PdHgRh2O6 (Cmmm), substitutional N impurity at the O site (2-fold site), 1 in 18; r²SCAN; lattice constant a: 7.168 Å; lattice constant b: 10.51 Å; lattice constant c: 3.070 Å; mean distance from the doped site to its 2 nearest neighbours: 1.772 Å; change in volume per atom: 0.306 %
MgGa2Te4 (I-42m); MACE-MPA-0 (machine-learned potential); shear modulus (Hill average): 13.96 GPa; Young's modulus (Hill average): 36.16 GPa; elastic constant C11: 41.73 GPa; elastic constant C12: 27.41 GPa; elastic constant C13: 21.83 GPa; elastic constant C33: 40.60 GPa
Hf3PTe3 (010) (P21/m), 3.8 Å film; HSE06 (remark: doubtful); calculated smallest direct gap: 0.362 eV
CuAu-ordered copper indium disulfide, substitutional Mo impurity at the In site, 1 in 8; HSE06 (remark: doubtful: it includes the strain energy of another functional's geometry); substitution energy: 1.82 eV
In2SbTe (110) (P4/mmm), 6.1 Å film; PBEsol; work function: 4.62 eV
YGaI4 (C2/m), sheet, 1 layer; rVV10; electron affinity: 4.13 eV
Cs2AsPS6 (Imm2); HSE06; energy of formation: -0.68 eV per atom
TaSi7C8 (Cm), neutral Si antisite on the C site (site 2 of 8), 32-atom cell; PBEsol; density of states within about 0.4 eV of the Fermi level: 0.122 states/eV per atom
TaPd3, (10-10) film, about 14 Å thick ({10-10} on the underlying hexagonal axes), with Au for the outermost Pd; r²SCAN; calculated band gap: 0.00 eV
ε-dititanium nitride; N12 (remark: doubtful: it includes the strain energy of another functional's geometry); energy of formation: -1.30 eV per atom [measured: formation enthalpy -397.4 kJ/mol (handbook value quoted as experimental)]
α′-Ag3In (Pm-3m), (311) surface, 3.7 Å film; PBEsol; work function: 4.24 eV
BaPdRhGe2 (I-4m2), neutral H interstitial, 25-atom cell; r²SCAN; density of states within about 0.4 eV of the Fermi level: 0.544 states/eV per atom
Sc2TiB6 (P6/mmm); TM; density of states within about 0.2 eV of the Fermi level: 0.270 states/eV per atom
Ba3Sb2O (Pbam), substitutional Si impurity at the Sb site (site 1 of 2), 1 in 16; r²SCAN; lattice constant a: 12.51 Å; lattice constant b: 12.77 Å; lattice constant c: 5.112 Å; mean distance from the doped site to its nearest neighbour: 2.625 Å; change in volume per atom: -0.653 %
MgYCu2 (110) (Fm-3m), 9.3 Å film; HSE06; work function: 3.02 eV
Ti2NbSi2 (P4/mbm), neutral Nb vacancy, 30-atom cell; HISS; density of states within about 0.4 eV of the Fermi level: 0.415 states/eV per atom
SrMoF6 (C2); HSE06; net moment: 0.25 μB per atom
Ca2CoIn8 (P4/mmm), neutral In vacancy (site 1 of 3), 33-atom cell; PBEsol; density of states within about 0.4 eV of the Fermi level: 0.518 states/eV per atom
Zn3In2Ge3N8 (Pm), neutral N vacancy (site 6 of 8), 32-atom cell; HSE06; calculated gap between filled and empty levels: 0.000 eV
In5GaP5Sb (Pmm2), neutral In vacancy (site 5 of 5), 24-atom cell; r²SCAN; mean outward shift of the defect site's first shell of neighbours: -0.097 Å; largest shift of a host atom: 0.171 Å
RbSbTe2 (11-20) (R3m), 4.4 Å film; WC; ionization potential: 3.95 eV
IrCoCuAl (F-43m); vdW-DF (remark: doubtful: it includes the strain energy of another functional's geometry); energy of formation: -0.25 eV per atom
Mg4Pt2GaSi (11-20) (P-6m2), 10.8 Å film; PBEsol; density of states within about 0.2 eV of the Fermi level: 0.278 states/eV per atom
Ti2W3, (0001) film, about 9 Å thick ({111} on the underlying cubic axes), with Ta for the outermost Ti; HSE06; density of states within about 0.2 eV of the Fermi level: 0.510 states/eV per atom
Ba3Y2O6 (I4/mmm), (101) surface, 8.5 Å film; vdW-DF3-opt1; electron affinity: 1.73 eV
Li2TeCl6 (P-31m), sheet, 2 layers; r2SCAN+D3(BJ); calculated band gap: 3.14 eV
GaAl3P2As2 (P-4m2), Sn substituting for Al (next to 4 As), 1 in 12; HSE06; calculated widest gap near the Fermi level: 1.785 eV; calculated gap between filled and empty levels: 0.000 eV
UReB4 (Cmmm); PBEsol; density of states within about 0.4 eV of the Fermi level: 0.708 states/eV per atom
NaTi5Se8 (C2/m), neutral Se vacancy (site 3 of 4), 28-atom cell; r²SCAN; mean outward shift of the defect site's first shell of neighbours: 0.094 Å; largest shift of a host atom: 0.627 Å
V5Al2C3 (R-3m), neutral C vacancy (site 1 of 2), 40-atom cell; r²SCAN; mean outward shift of the defect site's first shell of neighbours: -0.004 Å; largest shift of a host atom: 0.019 Å
Nb7Rh6 (R-3m); SevenNet-0 (machine-learned potential); elastic constant C44: 24.02 GPa; Poisson's ratio (Hill average): 0.420; longitudinal speed of sound in a polycrystal: 5.009 km/s; transverse speed of sound in a polycrystal: 1.863 km/s; elastic Debye temperature: 247.3 K
Cd2HgZnSe4 (Amm2), neutral Hg vacancy, 32-atom cell; PBEsol (remark: doubtful); net spin moment of the cell: 0.386 μB; largest spin moment on one atom: 0.050 μB